{"formula": "AgCuS", "sg": "Cmcm", "case": "(010) facet, film thickness 13.4 Å", "xc": "LAK", "electron affinity [eV]": 4.25}
{"formula": "rock-salt MgSe", "sg": "Fm-3m", "case": "(110) surface, 9.7 Å film", "xc": "LAK", "electron affinity [eV]": 3.66}
{"formula": "WMoS2Se2", "case": "2D sheet", "xc": "HSE", "remark": "doubtful", "electron affinity [eV]": 4.21}
{"formula": "NbN", "sg": "I41md", "case": "(110) surface, 17.5 Å film", "xc": "r²SCAN+D3(BJ)-ATM", "electron affinity [eV]": 2.46}
{"formula": "MgGeO3", "sg": "C2/m", "case": "(100) facet, film thickness 10.7 Å", "xc": "DFT-LDA", "electron affinity [eV]": 4.92}
{"formula": "HfZrS4", "sg": "C2/m", "case": "sheet, 2 layers", "xc": "GGA-PBEsol", "electron affinity [eV]": 5.61}
{"formula": "MgZnO2", "sg": "R-3m", "case": "(11-20) facet, film thickness 7.6 Å", "xc": "GGA-PBE", "electron affinity [eV]": 4.12}
{"formula": "Rb2SiF6", "sg": "Fm-3m", "case": "(110) facet, film thickness 6.1 Å", "xc": "GGA-PBE", "electron affinity [eV]": 1.49}
{"formula": "rhombohedral BN", "case": "2D sheet, 1-layer slab", "experiment": "BN (cubic, F-43m): electron affinity -0.3 eV", "xc": "rev-vdW-DF2", "electron affinity [eV]": 1.68}
{"formula": "triclinic RuP4", "case": "(001) facet, film thickness 11.7 Å", "xc": "GGA-PBE", "electron affinity [eV]": 4.71}
{"formula": "ZrO2", "case": "(100) film, about 10 Å thick, with S for the outermost O", "xc": "r²SCAN", "electron affinity [eV]": 5.19}
{"formula": "MoWSe4", "case": "2D sheet", "xc": "rev-vdW-DF2", "electron affinity [eV]": 3.88}
{"formula": "MgSn5O6", "case": "2D sheet", "xc": "GGA-PBEsol", "remark": "doubtful", "electron affinity [eV]": 2.80}
{"formula": "MgO", "case": "thin (10-10)-oriented layer, t ≈ 12 Å, outermost Mg atoms replaced with Zn", "xc": "GGA-PBE", "electron affinity [eV]": 3.57}
{"formula": "rhombohedral GeSe", "sg": "R3m", "case": "sheet, 2 layers", "experiment": "GeSe (Pnma): electron affinity 4.27 eV (ionisation energy less the band gap)", "xc": "DFT-LDA", "remark": "doubtful", "electron affinity [eV]": 4.69}
{"formula": "SrZrO3", "sg": "Pnma", "case": "(100) surface, 5.8 Å film", "xc": "GGA-PBEsol", "electron affinity [eV]": 1.72}
{"formula": "rock-salt AlN", "case": "(110) facet, film thickness 10.1 Å", "experiment": "AlN (P63mc): electron affinity 1.9 eV", "xc": "GGA-PBE", "electron affinity [eV]": 3.52}
{"formula": "In2SeS", "sg": "R3m", "case": "sheet, 2 layers", "xc": "HSE06@PBE", "remark": "doubtful", "electron affinity [eV]": 4.61}
{"formula": "HfSiC2", "case": "thin (11-20)-oriented layer, slab thickness of about 10 Å, indexed in the ordered cell, Hf atoms nearest the surface replaced with V", "xc": "r²SCAN", "electron affinity [eV]": 4.18}
{"formula": "alpha-LiAlO2", "case": "(11-20) facet, film thickness 7.0 Å", "xc": "GGA-PBE", "electron affinity [eV]": 2.45}
{"formula": "alpha-PbF2", "case": "(010) facet, film thickness 5.8 Å", "xc": "LAK", "electron affinity [eV]": 1.52}
{"formula": "InGaAlAs3", "sg": "Imm2", "case": "(100) facet, film thickness 8.2 Å", "xc": "HSE06@PBE", "electron affinity [eV]": 3.75}
{"formula": "HgZnSSe", "sg": "R3m", "case": "(11-20) facet, film thickness 8.1 Å", "xc": "GGA-PBE", "electron affinity [eV]": 4.46}
{"formula": "BAlN2", "sg": "P3m1", "case": "(11-20) facet, film thickness 7.1 Å", "xc": "GGA-PBEsol", "electron affinity [eV]": 2.55}